Simulation summary

[vdW-DF-cx] ZnSnO₂ in P4mm, No. 99: average volume per atom = 16.4 Å3/atom
[HSE06 hybrid DFT] alpha-BaSnP₂O₈, uniaxial [010] strain of -3%: theoretical VBM–CBM gap = 5.63 eV; vs experimental value: unstrained BaSnP2O8 (C2/m): optical gap = 3.65 eV (UV absorption edge, UV-Vis absorption)
[DFT (PBE)] ordered Mg₀.₃₇₅Zn₀.₂₅Cd₀.₃₇₅S in Pm, No. 6: mh* (harmonic average over directions) = 0.505 m_0
[MACE-MPA-0 (machine-learned potential)] CaWO₄ in I4₁/a, No. 88, -2% biaxial strain parallel to (001): average volume per atom = 13.4 Å3/atom; vs experimental value: unstrained CaWO4 (I41/a): volume = 13.03 Å³/atom (diffraction)
[DFT-LDA] ordered Hf₀.₅Zr₀.₅Si₀.₅Ge₀.₅ in Pm, No. 6, +1% biaxial strain parallel to (001): density of electronic states g(E) within roughly 0.2 eV on either side of the Fermi level = 0.309 states/eV per atom
[DFT (PBEsol)] Au₃Ag₂Sn in C2/m, No. 12: E_f = -0.06 eV atom⁻¹
[DFT (PBE)] Al₂B₃N₄P in Imm2, No. 44: theoretical VBM–CBM gap = 0.95 eV
[DFT (PBEsol)] CuGaW2O8 in P2, +1.5% biaxial strain in the (100) plane (remark: doubtful): mh* (harmonic average over directions) = 2.993 m_0
[DFT (PBEsol)] LaYAl₂O₆ in P4/mmm, No. 123, uniaxial [001] strain of -0.8% (remark: without LO-TO splitting): ω_max(Γ) = 779 1/cm
[DFT (PBEsol)] ordered Hf₀.₇₅Zr₀.₂₅O₂ in Pmm2, No. 25, +1.5% biaxial strain parallel to (010): theoretical minimum direct energy gap = 4.433 eV
[DFT (PBEsol)] MnFe2 in Fmmm: net magnetization = 1.63 μB/atom
[DFT (PBEsol)] Pb2SSe, sheet, +2% uniaxial strain in its plane, at right angles to a shortest lattice vector (remark: doubtful): conduction band minimum below the vacuum level = 3.21 eV
[rVV10] Ge₂SbInS₅ in P3m1, No. 156: GH = 19.17 GPa, Young's modulus (Voigt–Reuss–Hill average) = 49.98 GPa, single-crystal elastic constant C11 = 86.29 GPa, single-crystal elastic constant C12 = 45.15 GPa, single-crystal elastic constant C13 = 26.82 GPa, single-crystal elastic constant C33 = 44.07 GPa
[MACE-MPA-0 (machine-learned potential)] ordered PbHf₀.₅Ti₀.₅O₃ in Imm2, No. 44: E_f = -2.59 eV atom⁻¹
[PBE0@PBE] YTaO4 in P-4m2: theoretical minimum direct energy gap = 5.372 eV; vs experimental value: YTaO4 (C2/c): band gap = 5.0 eV (transmittance)
[HSEsol] rhombohedral RbGeI₃, -3% biaxial strain parallel to (10-10): theoretical minimum direct energy gap = 0.244 eV
[DFT (PBEsol)] matlockite-type SrFCl in P4/nmm, No. 129, +2.4% biaxial strain parallel to (001) (remark: without LO-TO splitting): ω_max(Γ) = 301 1/cm
[DFT (PBE)] ordered AlP₀.₇₅As₀.₂₅ in Cm, No. 8, uniaxial [010] strain of -1.2%: CBM effective mass = 0.33 m_0
[RPBE] NiTiO2Br2, sheet: net magnetization = 0.33 μB/atom
[PET-OMat-S (machine-learned potential)] B2 ZnAu in Pm-3m: E_f = -0.22 eV atom⁻¹; vs experimental value: formation enthalpy = -46.1 kJ/mol, or -0.239 eV/atom (298 K)
[PBE+D3(BJ)] zinc-blende AlSb, uniaxial [110] strain of -2.4% (remark: without LO-TO splitting): ω_max(Γ) = 323 1/cm; vs experimental value: unstrained AlSb (F-43m): highest zone-centre phonon = 319 cm⁻¹ (infrared reststrahlen reflectivity)
[DFT (PBE)] ordered Zr₀.₅Hf₀.₅Si in Pm, No. 6, at the lattice parameters of ZrTiSi₂: density of electronic states g(E) within roughly 0.4 eV on either side of the Fermi level = 0.259 states/eV per atom
[PBE+D3(BJ)] NaAlBr₄ in Cmmm, No. 65: E_f = -1.39 eV atom⁻¹
[DFT (PBE)] TiNbCu₂ in Pmm2, No. 25, at the lattice parameters of TiVCu₂: mean nearest-neighbor separation = 2.602 Å, mean bond length between the Nb site and its 12 nearest neighbours = 2.677 Å
[DFT (PBEsol)] CoPd₃GeSi₃ in Pm, No. 6: average volume per atom = 14.1 Å3/atom
[PBE+D3(BJ)] ordered SnS₁.₄Se₀.₆ in P3m1, No. 156, P3m1 configuration, 20% heteroatomic pairs: relative energy taking the P3m1 atomic ordering with 30% unlike-species pairs as zero = 0.269 meV atom⁻¹
[DFT (PBEsol)] YScGaN3 in P3m1, -3.6% biaxial strain in the (0001) plane, other dimensions held: energy relative to the unstrained structure = 50.56 meV atom⁻¹, average in-plane stress (tensile positive) = -20.72 GPa
[DFT (PBE)] TiVO₄ in Cm, No. 8, uniaxial [010] strain of +1%: maximum first-shell bond length around titanium = 2.157 Å, average transverse strain = -0.282 %
[DFT (PBEsol)] Fe₃Sb in Pm-3m, No. 221: average volume per atom = 13.4 Å3/atom
[r2SCANh] Th₂CeO₆ in Immm, No. 71, uniaxial [001] strain of -0.8%: theoretical minimum direct energy gap = 3.088 eV
[DFT (PBEsol)] NaBiS₂ in R-3m, No. 166, -0.8% biaxial strain parallel to (0001): CBM effective mass = 0.23 m_0
[r2SCAN meta-GGA] ordered Mg₀.₅Zn₀.₅HfO₃ in R3, No. 146, -2.4% biaxial strain parallel to (0001): εzz (z normal to the (0001) plane) = 1.960 %